Computed values

- YCr2Fe4Ge6 (Cmcm): DFT-PBE formation energy -0.25 eV/atom
- ScAlN2 (P4/mmm): PET-OMAD-S (machine-learned potential) bulk modulus B 207 GPa
- MgZnSiGeO6 (R3), +3% (0001) biaxial strain: DFT-PBEsol electron effective mass 0.29 m_e
- VWN2 (Pmm2): PET-MAD-S 1.6 (machine-learned potential) V/N 9.4 Å3/atom
- fcc Cu: DFT (LDA) V/N 10.9 Å3/atom [expt.: volume 11.49 Å³/atom (180 K, diffraction)]
- MoO2Br2, two-dimensional (2D) nanosheet, under an in-plane biaxial strain of +1%: DFT-PBE mean nearest-neighbour distance 2.029 Å, vertical distance between the top and bottom atoms 4.816 Å, shortest Mo–X distance (X in the first shell) 1.731 Å
- zinc-blende AlAs (F-43m), -3% biaxial strain in the (001) plane: PBE0@PBE theoretical bandgap 2.53 eV [expt.: unstrained AlAs (F-43m): band gap 2.16 eV (298 K)]
- YScAl2N4 (Pmm2): GW (G₀W₀@PBE) theoretical lowest direct band-gap energy E_dir 1.985 eV
- ZrW4C5 (P-6m2): MACE-MPA-0 (machine-learned potential) (remark: without LO-TO splitting) top zone-centre optical mode 629 cm⁻¹
- SrPbPBr (Pmm2): DFT-PBEsol minimum optical phonon frequency ω_min at the Γ point (imaginary modes negative) -29.40 cm⁻¹
- C15 HfCo2 (Fd-3m), under uniaxial strain of +1% in the [001] direction: DFT-PBE V/N 13.7 Å3/atom [expt.: unstrained HfCo2 (Fd-3m): volume 13.68 Å³/atom (diffraction)]
- Fe2SSe (P-6m2): MACE-MPA-0 (machine-learned potential) (remark: without LO-TO splitting) top zone-centre optical mode 225 cm⁻¹
- PbHgAsBr (R3m): DFT-PBE theoretical bandgap 1.03 eV
- HfZrV2Si2Ge2 (Pmm2), under uniaxial strain of -2.25% in the [001] direction: DFT-PBEsol V/N 15.8 Å3/atom
- HfCrN2 (P4/mmm): RPBE magnetization M 0.75 μB/atom
- AgAuClI (Pmm2): PBE+D3(BJ) formation energy -0.19 eV/atom
- MgZn3O4 (Cm): PW91 electron effective mass 0.21 m_e
- ScGe2SbSe5, two-dimensional (2D) nanosheet, under an in-plane biaxial strain of +1.5%: DFT-HSE06 (remark: doubtful) ionization energy 5.24 eV
- Bi2FeAlO6 (R3): MACE-MPA-0 (machine-learned potential) C44 41.17 GPa, isotropic Poisson ratio (VRH) 0.299, longitudinal sound speed in the polycrystalline material 4.591 km/s, aggregate shear-wave velocity VS 2.456 km/s, Debye temperature ΘD from the average sound velocity 353.3 K
- AlBNAs (P3m1): SevenNet-0 (machine-learned potential) V/N 12.6 Å3/atom
- CrTaS4 (P-6m2): DFT (LDA) (remark: doubtful: it includes the strain energy of another functional's geometry) formation energy -0.99 eV/atom
- CdMnSe2 (R-3m): DFT (LDA) electronic density of states near the Fermi level (within about 0.4 eV) 0.200 states/eV per atom, largest on-site spin moment 4.516 Bohr magnetons
- Mg2SiGeO6 (Cm): DFT-PBEsol (remark: doubtful) harmonic mean of the directional hole effective masses 2.156 m_e
- TiV3O8 (P2/m): DFT-PBEsol V/N 9.8 Å3/atom
- Al7P3As2Sb2 (R3m), -3% biaxial strain in the (0001) plane: SevenNet-0 (machine-learned potential) E(ε) − E(0) 17.10 meV atom⁻¹, half-trace of the in-plane stress tensor (compression negative) -3.833 GPa
- HfZrGeSnO8 (I-4): RPBE formation energy -2.33 eV/atom
- Y2Sc2InN5 (R3m), under uniaxial strain of -0.75% in the [0001] direction: RPBE electron effective mass 0.35 m_e
- PbC2O4 (P-1), -1% (001) biaxial strain: rev-vdW-DF2 V/N 13.1 Å3/atom
- ScNbO4 (Cmmm): DFT-PBE minimum optical phonon frequency ω_min at the Γ point (imaginary modes negative) -159.2 cm⁻¹
- Lu2Ge2O5 (P-3m1), under an applied pressure of 4 GPa: PBE0@PBE theoretical lowest direct band-gap energy E_dir 2.410 eV
- ScBP2 (P-3m1), under uniaxial strain of +0.75% in the [0001] direction: DFT-r2SCAN electronic density of states near the Fermi level (within about 0.2 eV) 0.438 states/eV per atom
- AuCu3-type ThSn3 (Pm-3m), -2% biaxial strain in the (001) plane: DFT-PBEsol electronic density of states near the Fermi level (within about 0.2 eV) 0.692 states/eV per atom, ⟨vF⟩ 5.843 10⁵ m/s, half-trace of the in-plane stress tensor (compression negative) -1.640 GPa